DFT results

In experiments on ScAs (Fm-3m), the volume is 20.39 Å³/atom (diffraction). At the PBEsol level, NaCl-type ScAs shows a volume of 19.9 Å³ per atom.

According to PBEsol, trigonal GaInN2 (space group P3m1, trigonal) has a volume of 13.4 Å³ per atom.

As measured, TiAu (Pm-3m) has a volume of 17.23 Å³/atom (diffraction). According to PBE, B11 TiAu (space group P4/nmm) has a volume of 17.2 Å³ per atom.

When unstrained AuAl2 (Fm-3m) is measured, the volume is 18.00 Å³/atom (diffraction). At the EAM (force field) level, fluorite-type AuAl2 (-1% (001) biaxial strain) shows a volume of 20.1 Å³ per atom.

In experiments on SrO (Fm-3m) at ambient pressure, the volume is 17.19 Å³/atom (298 K, diffraction). According to rigid-ion Morse (force field), rock-salt SrO (space group Fm-3m) (at 3 GPa) has a volume of 16.4 Å³ per atom.

According to r²SCAN, tetragonal Si2N (space group P42/mnm, tetragonal) has a volume of 22.9 Å³ per atom.

According to PBEsol, cubic AlP (-3% (001) biaxial strain) has a volume of 19.8 Å³ per atom.

In experiments on unstrained LiBO2 (P21/c), the volume is 9.26 Å³/atom (diffraction). According to PBEsol, gamma-LiBO2 (+0.75% (001) biaxial strain) has a volume of 7.2 Å³ per atom.

At the LDA level, zinc-blende BeSe (space group F-43m, cubic) (+0.75% uniaxial strain parallel to [111]) shows a volume of 16.5 Å³ per atom.

According to r²SCAN, tetragonal TiTaC2 (space group P4/mmm, tetragonal) has a volume of 10.7 Å³ per atom.

According to LDA, La4P3Te (space group Pm-3m) has a volume of 27.7 Å³ per atom.

In the lab, unstrained ZrN (Fm-3m) shows a volume of 11.99 Å³/atom (diffraction). According to PET-OMat-S (machine-learned potential), cubic ZrN (-2.25% (001) biaxial strain) has a volume of 11.7 Å³ per atom.

At the PBEsol level, orthorhombic Ga2AlNP2 (space group Imm2, orthorhombic) shows a volume of 16.6 Å³ per atom.

As measured, unstrained ZnS (F-43m) has a volume of 20.51 Å³/atom (diffraction). At the PBEsol level, zinc-blende ZnS (space group F-43m) (-1.2% biaxial strain in the (001) plane) shows a volume of 19.0 Å³ per atom.

As measured, ZnO (P63mc) has a volume of 11.90 Å³/atom (298 K, diffraction). According to r²SCAN, ZnO has a volume of 11.9 Å³ per atom.

Experimentally, ZrS (P4/nmm) has a volume of 19.88 Å³/atom (diffraction). At the MACE-MPA-0 (machine-learned potential) level, tetragonal ZrS (space group P4/nmm, tetragonal) shows a volume of 18.1 Å³ per atom.

According to PBEsol, tetragonal MgZnO2 (space group P4/mmm, tetragonal) has a volume of 9.6 Å³ per atom.

According to vdW-DF-cx, zinc-blende SnC (space group F-43m, cubic) has a volume of 16.1 Å³ per atom.

According to r²SCAN, TiTaRu2 (space group P-6m2) has a volume of 15.3 Å³ per atom.

As measured, In2Si2O7 (C2/m) has a volume of 11.89 Å³/atom (300 K, diffraction). At the PBEsol level, In2Si2O7 (space group C2/m) shows a volume of 12.1 Å³ per atom.

In the lab, MgAu (Pm-3m) shows a volume of 17.31 Å³/atom (diffraction). According to r²SCAN, tetragonal MgAu (space group P4/nmm, tetragonal) has a volume of 18.4 Å³ per atom.

Experiment gives MgB2 (P6/mmm) a volume of 9.68 Å³/atom (diffraction). According to PET-MAD-S 1.6 (machine-learned potential), AlB2-type MgB2 has a volume of 9.4 Å³ per atom.

Experiment gives InP (F-43m) a volume of 25.41 Å³/atom (diffraction). According to Vashishta (force field), InP has a volume of 25.3 Å³ per atom.

At the PET-OMat-S (machine-learned potential) level, δ-Ni2Al3 shows a volume of 13.8 Å³ per atom.